{"compound": "CsZnAs3O6", "space_group": "R3", "method": "MACE-MPA-0 (machine-learned potential)", "heat of formation [eV atom⁻¹]": -1.5}
{"compound": "UPt4Cu", "space_group": "F-43m", "method": "PBEsol", "incompressibility [GPa]": 227}
{"compound": "Ni3AlGa2", "space_group": "P4/mmm", "system": "at 2.5 GPa", "method": "LDA", "DOS within ~0.2 eV of E_F [states/eV per atom]": 0.428}
{"compound": "Mg2PtAl", "space_group": "P63/mmc", "method": "r²SCAN", "lattice parameter a [Å]": 4.368, "lattice parameter c [Å]": 8.562, "calculated density [g/cm^3]": 6.353, "nearest-neighbor distance averaged over all atoms [Å]": 2.679}
{"compound": "In2SnGeGa2Se6", "space_group": "Amm2", "method": "r²SCAN", "V/N [Å3/atom]": 24}
{"compound": "SC16 gallium arsenide", "system": "-3% uniaxial strain along [111]", "method": "HSE06", "calculated E_g [eV]": 0.0, "experiment": "unstrained GaAs (zincblende, F-43m): band gap = 1.42 eV (297 K, earlier measurement quoted from literature)"}
{"compound": "fcc gold", "method": "WC", "elastic constant C44 [GPa]": 43.76, "VRH Poisson's ratio": 0.427, "longitudinal acoustic velocity (polycrystalline average) [km s⁻¹]": 3.258, "transverse elastic wave velocity in the polycrystal [km s⁻¹]": 1.161, "θ_D^el [K]": 151.5, "experiment": "C44 = 41.95 GPa (single crystal, 293 K, adiabatic), Poisson's ratio = 0.44 (polycrystal, 295 K), longitudinal speed of sound = 3200 m/s (298 K, approximate typical value), transverse speed of sound = 1200 m/s (293 K, hard drawn), Debye temperature = 170 K (3-layer polytype, calorimetric, Debye curve fitted where Cm = half of 3R)"}
{"compound": "Cs2PbHfSe4", "space_group": "P2/m", "method": "r²SCAN", "heat of formation [eV atom⁻¹]": -1.3}
{"compound": "K3LuH2F4", "space_group": "C2/m", "method": "r²SCAN", "remark": "doubtful", "m_e* [m_0]": 1.57}
{"compound": "XeC2O4F2", "space_group": "C2/m", "system": "-4.5% biaxial strain in the (100) plane", "method": "LDA", "calculated minimum vertical band gap [eV]": 2.948}
{"compound": "Zr2Ti2Ge3", "space_group": "C2/m", "method": "r²SCAN", "lattice parameter a [Å]": 12.13, "b [Å]": 3.837, "lattice parameter c [Å]": 6.242, "calculated density [g/cm^3]": 5.781, "nearest-neighbor distance averaged over all atoms [Å]": 2.567, "conventional-cell β [deg]": 101.2}
{"compound": "TlI-type tin monosulfide", "system": "+1.6% uniaxial strain along [010], other dimensions held", "method": "HSEsol", "remark": "doubtful: the k-points may have missed a band edge, or a crossing of bands", "calculated minimum vertical band gap [eV]": 1.131, "experiment": "unstrained SnS (orthorhombic, Pnma): smallest direct gap = 1.3 eV (approximate)"}
{"compound": "Y2ScGaN4", "space_group": "Fmmm", "method": "r²SCAN", "calculated E_g [eV]": 1.0}
{"compound": "Co3Al4", "space_group": "I4/mmm", "system": "-0.75% biaxial strain in the (001) plane", "method": "r²SCAN", "DOS within ~0.2 eV of E_F [states/eV per atom]": 0.275, "spin polarization near the Fermi level [%]": -6.80, "largest local magnetic moment (spin contribution) [μ_B]": 1.536}
{"compound": "Ag7Cu", "space_group": "Fm-3m", "method": "BEEF-vdW", "incompressibility [GPa]": 80}
{"compound": "In4AlSb4As", "space_group": "R3m", "method": "r²SCAN", "heat of formation [eV atom⁻¹]": -0.3}
{"compound": "HgMoIr2", "space_group": "P4/mmm", "method": "TM", "DOS within ~0.2 eV of E_F [states/eV per atom]": 0.540, "average v_F [10⁵ m/s]": 6.194}
{"compound": "Sn2VSSe5", "space_group": "P3m1", "method": "MS2", "magnetic moment [Bohr magnetons per atom]": 0.1}
{"compound": "RaSb2O6", "space_group": "P-31m", "system": "+3% biaxial strain in the (0001) plane", "method": "HSE06", "lattice parameter a [Å]": 5.495, "lattice parameter c [Å]": 5.826, "calculated density [g/cm^3]": 6.165, "nearest-neighbor distance averaged over all atoms [Å]": 2.109, "minimum distance from Sb to its nearest neighbors [Å]": 2.020, "maximum first-shell Sb–neighbour separation r_max [Å]": 2.020}
{"compound": "C22H18N4O6S2", "space_group": "P21/c", "system": "+1.5% uniaxial strain along [100], other dimensions held", "method": "MACE-MPA-0+D3(BJ) (machine-learned potential)", "E(ε) − E(0) [meV per atom]": 0.359, "longitudinal stress in uniaxial tension (+) or compression (−) [GPa]": 0.683}
{"compound": "GeV2C2Sn", "space_group": "I-4m2", "method": "HSE06", "V/N [Å3/atom]": 16}
{"compound": "distrontium ruthenate", "space_group": "I4/mmm", "system": "at 15 GPa", "method": "r²SCAN", "lattice parameter a [Å]": 3.759, "lattice parameter c [Å]": 12.42, "calculated density [g/cm^3]": 6.438, "nearest-neighbor distance averaged over all atoms [Å]": 2.056, "experiment": "Sr2RuO4 (I4/mmm) at ambient pressure: a = 3.87, c = 12.74 Å; Sr2RuO4 (K2NiF4 type, I4/mmm) at ambient pressure: density = 5.911 g/cm³"}
{"compound": "Ni3CdAl2", "space_group": "P4/mmm", "method": "LDA", "DOS within ~0.2 eV of E_F [states/eV per atom]": 0.464}
{"compound": "Li2AgTaSeS3", "space_group": "Cm", "system": "Cm order with 50% unlike pairs", "method": "PBEsol", "relative energy vs. the Cm ordering with 100% heteroatomic pairs [meV per atom]": 196.4}
{"compound": "Ca5MgTe5S", "space_group": "Cm", "method": "HSE06", "calculated minimum vertical band gap [eV]": 2.881}
{"compound": "Ag2Sb2MnSe6", "space_group": "C2/m", "system": "on the lattice of Ag2Sb2MnS6", "method": "r²SCAN", "DOS within ~0.4 eV of E_F [states/eV per atom]": 0.329, "spin polarization near the Fermi level [%]": 36.59, "Hill shear modulus [GPa]": 32.45, "E_Hill [GPa]": 87.08, "largest local magnetic moment (spin contribution) [μ_B]": 4.150, "VRH Poisson's ratio": 0.342}
{"compound": "PdPt2AgO6", "space_group": "Cmmm", "system": "+0.8% biaxial strain in the (001) plane", "method": "PET-MAD-S 1.6 (machine-learned potential)", "V/N [Å3/atom]": 12}
{"compound": "Ga2Si2S5O", "space_group": "Cm", "method": "DD-r²SCANH", "calculated minimum vertical band gap [eV]": 2.470}
{"compound": "Rb2LiAuH6", "space_group": "I4/mmm", "system": "-0.5% uniaxial strain along [100]", "method": "TASK", "remark": "doubtful", "m_e* [m_0]": 1.33}
{"compound": "CaSiSe3", "space_group": "Pm-3m", "method": "r²SCAN", "heat of formation [eV atom⁻¹]": -0.7}
{"compound": "L21 MnIr2Si", "method": "SevenNet-0 (machine-learned potential)", "remark": "doubtful: the cell is unstable against strain in DFT", "elastic constant C11 [GPa]": 306.2, "elastic constant C12 [GPa]": 283.9, "elastic constant C44 [GPa]": -49.73}
{"compound": "MgSn5O6", "space_group": "P4mm", "system": "+2% biaxial strain in the (001) plane", "method": "r²SCAN", "hole effective mass (harmonic mean over directions) [m_0]": 1.475}